Computed values

We ran GW (G₀W₀@PBE) on trigonal AlInN2 in P3m1 and found that its computed bandgap is 1.88 eV. Experimentally, Al0.5In0.5N (alloy, wurtzite, P63mc) has an optical gap of 2.56 eV (film, sputtered on sapphire, degenerate n-type 10^20-10^21 cm-3, Burstein-Moss shifted). We ran rSCAN on zinc-blende GaP and found that its electron effective mass m* is 0.31 m₀. As measured, it has an electron mass of 0.25 m_e (n-type, cyclotron mass, B along [100], pulsed-field cyclotron resonance). We ran PBE+D3(BJ) on rock-salt NaCl (under 8 GPa pressure) and found that its directionally averaged hole effective mass (harmonic mean) is 1.078 m₀. When rock-salt NaI is calculated with PBE+D3, the atomic volume is 32.9 Å3/atom. Experiment gives it a volume of 33.90 Å³/atom (diffraction). We ran GFN1-xTB (tight binding) on orthorhombic SiC in Cmmm and found that its computed bandgap is 0.00 eV. Experimentally, SiC (8-layer polytype, P63mc) has a band gap of 2.8 eV (optical). We ran DFT (r2SCAN) on Ti2RhCu in P4mm and found that its ρ_0 × λ (∥ c) is 13.41 10⁻¹⁶ Ω m². When ZrTe in P-6m2 (-1.2% uniaxial strain along [0001]) is calculated with DFT-PBEsol, the avg. Fermi velocity v_F is 2.900 10⁵ m/s, the E_strain is 1.404 meV atom⁻¹ and the σ (uniaxial, tension positive) is -1.508 GPa. When tetragonal Sn2Ag2Sr in I4/mmm is calculated with DFT (r2SCAN), the atomic volume is 25.6 Å3/atom. Experimentally, it has a volume of 25.58 Å³/atom (diffraction). When tetragonal BaO2 is calculated with PET-OMAD-S (machine-learned potential), the elastic stiffness coefficient c44 is 28.65 GPa, the Poisson's ratio (Voigt–Reuss–Hill average) is 0.281, the longitudinal acoustic velocity (polycrystalline average) is 4.712 km s⁻¹, the v_t (polycrystal) is 2.599 km s⁻¹ and the Θ_D (elastic) is 340.8 K. When tetragonal Al2InN2As in I-4m2 is calculated with DFT-PBEsol, the lowest zone-centre optic mode frequency (negative when imaginary) is 113.1 cm⁻¹. We ran DFT-PBE on trigonal GaBNP in P3m1 (+3.6% equibiaxial strain in (0001), other strain components zero) and found that its computed direct band gap is 0.185 eV. We ran TPSS on rhombohedral VHf2B6 in R-3m and found that its electronic density of states near the Fermi level (within about 0.4 eV) is 0.252 states/eV per atom. We ran DFT-PBEsol on Heusler AlCu2Hf in Fm-3m and found that its bulk elastic modulus is 147 GPa. When wurtzite BN (under 4 GPa pressure) is calculated with PET-OMAD-S (machine-learned potential), the atomic volume is 5.8 Å3/atom. When BN (F-43m) at ambient pressure is measured, the volume is 5.91 Å³/atom (diffraction). When trigonal AlInP2 in P3m1 (using the GaAlP2 cell parameters) is calculated with DFT-PBEsol, the mean nearest-neighbour (NN) spacing is 2.322 Å and the In-site bond length averaged over the 4 nearest neighbours is 2.422 Å. We ran DFT (LDA) on cubic Sc4As3P in Pm-3m and found that its formation energy from the elements is -1.53 eV/atom. We ran DFT-PBEsol on tetragonal AlIn2P2Sb in I-4m2 (remark: without LO-TO splitting) and found that its highest phonon wavenumber at q = 0 (without LO–TO splitting) is 379 cm⁻¹. We ran DFT-PBEsol on tetragonal B3N2P in I-4m2 ((100) in-plane biaxial strain of +1%) and found that its length of lattice vector c is 11.98 Å, its theoretical density is 3.273 g cm⁻³, its mean nearest-neighbour (NN) spacing is 1.675 Å, its shortest N–neighbor distance in the first coordination shell is 1.631 Å, its first-shell N bond distance (max.) is 1.648 Å and its ε_zz (z normal to the (100) plane) is -0.298 %. When tetragonal Ge3Si in P-4m2 is calculated with DFT-PBEsol, the Θ_D (elastic) is 397.6 K. When B3 AlAs is calculated with PET-OMAD-S (machine-learned potential), the polycrystalline shear modulus in the Voigt-Reuss-Hill approximation is 36.56 GPa, the Hill-averaged Young's modulus is 92.89 GPa, the elastic stiffness coefficient c11 is 99.76 GPa, the elastic stiffness coefficient c12 is 51.28 GPa, the elastic stiffness coefficient c44 is 48.15 GPa and the Poisson's ratio (Voigt–Reuss–Hill average) is 0.270. Experiment gives it a shear modulus of 44 GPa, a Young's modulus of 116 GPa, a C11 of 120.5 GPa (cubic, 298 K), a C12 of 57.5 GPa (zincblende), a C44 of 57.2 GPa (zinc blende, 300 K) and a Poisson's ratio of 0.26 (zincblende). When tetragonal Bi2LuO4I in P4/mmm is calculated with DFT-PBEsol (remark: without LO-TO splitting), the highest phonon wavenumber at q = 0 (without LO–TO splitting) is 527 cm⁻¹. We ran PW91 on rhombohedral In2PSb in R-3m and found that its electronic density of states near the Fermi level (within about 0.2 eV) is 0.458 states/eV per atom, its avg. Fermi velocity v_F is 8.131 10⁵ m/s, its polarization-averaged intraband plasma energy is 6.538 eV, its intraband plasma energy for polarisation parallel to the basal plane is 6.701 eV, its c-axis Drude plasma frequency is 6.198 eV and its (ρλ)_avg over directions is 11.28 10⁻¹⁶ Ω m². When tetragonal SnSi5 in I-4m2 is calculated with B3LYP, the computed bandgap is 1.57 eV. When B1 NbC (under 6 GPa pressure) is calculated with DFT-PBEsol, the electronic density of states near the Fermi level (within about 0.2 eV) is 0.353 states/eV per atom, the avg. Fermi velocity v_F is 8.325 10⁵ m/s, the polycrystalline shear modulus in the Voigt-Reuss-Hill approximation is 233.0 GPa, the Hill-averaged Young's modulus is 571.1 GPa, the elastic stiffness coefficient c11 is 779.2 GPa and the elastic stiffness coefficient c12 is 130.7 GPa. In the lab, NbC (Fm-3m) at ambient pressure shows a Young's modulus of 580 GPa. In the lab, NbC (cubic, Fm-3m) at ambient pressure shows a shear modulus of 200 GPa (293 K). In the lab, NbC (rock salt, Fm-3m) at ambient pressure shows a C11 of 620 GPa (single crystal) and a C12 of 200 GPa (single crystal).